ZrW2 in P63/mmc / r²SCAN / volume 18.5 A^3/atom; vs measured: ZrW2 (Fd-3m): volume = 18.40 Å³/atom (diffraction)
SiSn in P-3m1, under uniaxial strain of -2% in the [11-20] direction / SG4 / strain energy E_s 3.513 meV atom⁻¹ / uniaxial stress σ (positive in tension) -2.119 GPa
Mg2LaBiO6 in R3, R3 atomic arrangement with 62% mixed pairs / HSE / heat of formation -2.24 eV per atom
In4Bi3Sb in I4mm / MS-B86bl / DOS near E_F (about ±0.2 eV) 0.253 states/eV per atom
CrCu2 in Pnma / MACE-MPA-0 (machine-learned potential) (remark: not the ground state) / bulk modulus 106 GPa
Mn2Ti2CSi2 in I4/mmm, cell parameters taken from Mn2Zr2CSi2 / HSE / DOS near E_F (about ±0.2 eV) 0.337 states/eV per atom / spin polarisation in the vicinity of the Fermi level -48.12 % / largest local spin magnetic moment μ_spin 3.508 μB
Li5NCl2 in Immm / LAK / average electron effective mass 0.46 m_0
CaWMnP2 in I-4m2, +1% uniaxial strain along [100] / GGA-PBEsol / net magnetization 0.46 Bohr magnetons per atom